Simulation summary

KLaZr2Se6 (potassium lanthanum zirconium selenide) in P4/mmm, #123 (at 3 GPa) was studied in PBEsol, where its volume equals 26.4 Å³/atom. GaInAsSb in Pmm2, #25 (+1% uniaxial strain along [010]) was studied in PBE, where its volume equals 30.0 Å³/atom. KYPt2P2 (potassium yttrium platinum phosphide) in Pmm2, #25 was studied in PET-MAD-S 1.6 (machine-learned potential), where its volume equals 20.6 Å³/atom. YHgCr3O8 in P63mc was studied in PBE+U, where its volume equals 12.7 Å³/atom. Within MACE-MPA-0 (machine-learned potential), PtNi3GeSi3 in Pm is found to have a volume of 13.3 Å³/atom. Within PBE, LiNaClBr in R3m, #160 (-1.5% biaxial strain in the (0001) plane) is found to have a volume of 21.6 Å³/atom. Within GFN1-xTB (tight binding), TaSi5C6 in P3m1 is found to have a volume of 11.7 Å³/atom. Within PBEsol, V6O7F5 in Amm2, #38 (Amm2 order with 62% unlike pairs) is found to have a volume of 10.5 Å³/atom. In the lab, unstrained HfO2 (P21/c) shows a volume of 11.53 Å³/atom (diffraction). Within MACE-MPA-0 (machine-learned potential), m-hafnium oxide (-1.5% biaxial strain in the (100) plane) is found to have a volume of 11.5 Å³/atom. Within PET-OMat-S+D3(BJ) (machine-learned potential), VSnS4 (vanadium tin sulfide) in P3m1, #156 (-2.25% biaxial strain in the (0001) plane) is found to have a volume of 19.3 Å³/atom. Within PBEsol, the Pt-Zn-Sn compound Pt3Zn3Sn2 in Pmm2, #25 (-0.8% uniaxial strain along [100]) is found to have a volume of 16.9 Å³/atom. Measurements on unstrained Mo2N (I41/amd) find a volume of 11.76 Å³/atom (diffraction). beta-dimolybdenum nitride (+1.5% uniaxial strain along [100]) was studied in MACE-MPA-0 (machine-learned potential), where its volume equals 12.4 Å³/atom. Experiment gives GaN (P63mc) a volume of 11.52 Å³/atom (diffraction). wurtzite GaN in P63mc was studied in GFN1-xTB (tight binding), where its volume equals 13.0 Å³/atom. ordered Hg0.5Zn0.5S in P3m1, #156 (at 3 GPa) was studied in PBEsol, where its volume equals 21.2 Å³/atom. the Cr-In compound Cr3In2 in R-3m, #166 was studied in PET-OMat-S (machine-learned potential), where its volume equals 16.4 Å³/atom. Experimentally, CuGaO2 (R-3m) has a volume of 11.32 Å³/atom (diffraction). 2H delafossite copper gallium oxide was studied in LDA, where its volume equals 10.8 Å³/atom. Within r2SCAN+D3(BJ), TaWSSe3 in Pm (+1.5% uniaxial strain along [100]) is found to have a volume of 20.9 Å³/atom. Within r2SCAN, Ga3AlAs2P2 in Cm, #8 is found to have a volume of 21.5 Å³/atom. In the lab, GaAs (F-43m) shows a volume of 22.59 Å³/atom (diffraction). Within PBE+D4, zinc-blende gallium arsenide is found to have a volume of 22.9 Å³/atom. Within r2SCAN, FeLa2BiO6 (iron lanthanum bismuth oxide) in R-3, #148 is found to have a volume of 14.5 Å³/atom. Within SevenNet-l3i5 (machine-learned potential), Lu4PdGe8 (lutetium palladium germanide) in Pmm2, #25 (at 5 GPa) is found to have a volume of 18.9 Å³/atom. ordered Ge0.5Si4.5C in Cm, #8 was studied in r2SCAN, where its volume equals 16.6 Å³/atom. In the lab, MoCo3 (P63/mmc) shows a volume of 11.69 Å³/atom (diffraction). D019 MoCo3 in P6_3/mmc, #194 was studied in PET-OMat-S (machine-learned potential), where its volume equals 11.4 Å³/atom. Within PBE+D4, In4Ga2As3Sb3 in Amm2 (at 1.5 GPa) is found to have a volume of 23.6 Å³/atom. Within LDA, InNa3Se2 in Pmmm is found to have a volume of 29.2 Å³/atom. As measured, PtGe (Pnma) has a volume of 16.14 Å³/atom (diffraction). PtGe in P63/mmc was studied in MACE-MPA-0 (machine-learned potential), where its volume equals 17.5 Å³/atom. YRu3Si2 (yttrium ruthenium silicide) in P6/mmm, #191 was studied in PET-OMat-S (machine-learned potential), where its volume equals 16.2 Å³/atom. In the lab, LaS (Fm-3m) shows a volume of 24.24 Å³/atom (diffraction). rock-salt LaS in Fm-3m was studied in SCAN, where its volume equals 25.5 Å³/atom. Within r2SCAN, ordered Ga0.5Al0.5P in P3m1, #156 is found to have a volume of 20.6 Å³/atom. Experimentally, unstrained SrSb2O6 (P-31m) has a volume of 14.35 Å³/atom (294 K, diffraction). Within RPBE, PbSb2O6-type strontium metaantimonate in P-31m, #162 (-1.2% biaxial strain in the (0001) plane) is found to have a volume of 15.6 Å³/atom. ordered Sn0.375Ge0.375Si0.25 in P3m1, #156 (+0.5% biaxial strain in the (11-20) plane) was studied in SevenNet-0 (machine-learned potential), where its volume equals 27.5 Å³/atom. Within PBEsol, the Fe-Ni compound FeNi7 in Cmmm, #65 (+2.4% uniaxial strain along [001]) is found to have a volume of 10.6 Å³/atom.